Calculated properties

| compound | space group | case | experimental value | method | remark | total magnetic moment per atom [μB per atom] |
|---|---|---|---|---|---|---|
| NaMnAs (sodium manganese arsenide) | P4/nmm, No. 129 | - | - | HSE06+D3(BJ) | not the ground state | 1.36 |
| V4Pd4AgAu3 | C2 | +1% biaxial strain in the (001) plane | - | DFT (r2SCAN) | - | 0.57 |
| intermetallic LaCoZn3 | Pm-3m, No. 221 | external pressure of 10 GPa | - | optB88-vdW+SOC | - | 0.00 |
| intermetallic IrNi8 | I4/mmm, No. 139 | - | - | AM05 | - | 0.63 |
| intermetallic TmCd3 | Pm-3m, No. 221 | - | - | DFT (r2SCAN) | - | 0.34 |
| CuMoO4 (copper(II) molybdate) | Cmcm, No. 63 | [100] axis strained uniaxially by +2.4% | - | DFT (PBEsol) | - | 0.17 |
| Ca2RuAuO6 | R3 | - | - | DFT (r2SCAN) | - | 0.10 |
| Li2GaMnSe4 (lithium gallium manganese selenide) | P2/m, No. 10 | ferromagnetic (010) sheets with alternating magnetization | - | DFT (LDA) | - | 0.00 |
| V5MnFe4 | P4/mmm | - | - | DFT (r2SCAN) | doubtful | 0.34 |
| Hf2TiCrN4 (hafnium titanium chromium nitride) | Imma, No. 74 | ordered Imma structure with 46% unlike-atom pairs | - | DFT (PBEsol) | - | 0.13 |
| MgMn2SnO6 (magnesium manganese tin oxide) | R3, No. 146 | - | - | vdW-DF-cx | - | 0.80 |
| intermetallic Fe2Ni9Pb | P4/mmm, No. 123 | at the lattice parameters of Fe2Ni9Ge | - | DFT (PBEsol) | - | 0.82 |
| MgCr2TaO6 (magnesium chromium tantalum oxide) | R3, No. 146 | at the lattice parameters of MgV2TaO6 | - | hybrid DFT (HSE06) | - | 0.70 |
| intermetallic Pt4CoAl5 | P4/mmm, No. 123 | +4.5% shear, axes [001] and [100] | - | v2-sregTM | - | 0.08 |
| KMn2H7 (potassium manganese hydride) | Cmmm, No. 65 | - | - | DFT (r2SCAN) | - | 0.74 |
| GdCu2Ge2 (gadolinium copper germanide) | I4/mmm, No. 139 | - | - | DFT (PBEsol) | - | 1.40 |
| intermetallic HfMnAg | I4mm, No. 107 | - | - | hybrid DFT (HSE06) | - | 1.04 |
| MgMnCu2N | P4/mmm | - | - | OFR2 | not the ground state | 0.54 |
| C6H23N3NiO7Te | P-1 | - | - | rVV10 | - | 0.05 |
| intermetallic Mn2Fe5Pd3 | P2/m, No. 10 | - | - | optB86b-vdW | doubtful | 0.91 |
| fergusonite dysprosium niobate | - | - | - | hybrid DFT (HSE06) | - | 0.83 |
| intermetallic CrRh4 | I4/m, No. 87 | -3% (001) biaxial strain | - | rSCAN | - | 0.35 |
| Hf2TiVO8 (hafnium titanium vanadium oxide) | C2/m, No. 12 | - | - | DFT (r2SCAN) | - | 0.08 |
| BeFe2Si (beryllium iron silicide) | P4/mmm, No. 123 | - | - | DFT (LDA) | - | 0.21 |
| IrCo3Ag | R3m | - | - | vdW-DF-cx | - | 1.04 |
| CoNi3 | P-6m2 | +1% biaxial strain in the (0001) plane | unstrained CoNi3 (alloy, Fm-3m): saturation moment per atom 0.9625 μB (magnetic induction) | DFT (LDA) | - | 0.86 |
| BaMoV2O8 (barium molybdenum vanadium oxide) | P-3m1, No. 164 | - | - | BLYP | - | 0.15 |
| La2FeO4 | I4/mmm | - | - | DFT (r2SCAN) | - | 0.53 |
| La3Fe2N6 | I4/mmm | - | - | DFT (r2SCAN) | - | 0.60 |
| intermetallic Gd2Pd6In | P-3m1, No. 164 | - | - | LDA+U | - | 1.59 |
| Ni7Si (nickel silicide) | Fm-3m, No. 225 | [111] axis strained uniaxially by +1.2% | - | SOGGA | - | 0.30 |
| MnBPb | P21/m, No. 11 | - | - | PBEsol+SOC | - | 1.04 |